LDA run on NbMoN2 (niobium molybdenum nitride) in P4/mmm, No. 123 finished: calculated band gap E_g = 0.00 eV
PBE0@PBE run on anatase-type O2Zr, uniaxial [001] strain of -0.75% finished: calculated band gap E_g = 6.58 eV [observed: unstrained O2Zr (phase not stated): band gap = 5.8 eV (indirect)]
LDA (VWN) run on intermetallic SmPd2Ga2 in I4/mmm, No. 139, biaxially strained by +1% in the (110) plane finished: calculated band gap E_g = 0.00 eV
PBE run on KTlCl2 (potassium thallium chloride) in P-3m1, No. 164 finished: calculated band gap E_g = 3.75 eV
PBEsol run on O6Si2Ti in C222, No. 21, fixed SnSi2O6 cell finished: calculated band gap E_g = 4.02 eV
HSE06@PBE run on GeO6Si2 in C2, No. 5 finished: calculated band gap E_g = 6.58 eV
B3LYP run on cubic GeTe finished: calculated band gap E_g = 0.87 eV [observed: GeTe (distorted rock salt, R3m): band gap = 0.6 eV]
PBE run on MgPbSeTe in R3m, No. 160, at 2 GPa finished: calculated band gap E_g = 0.54 eV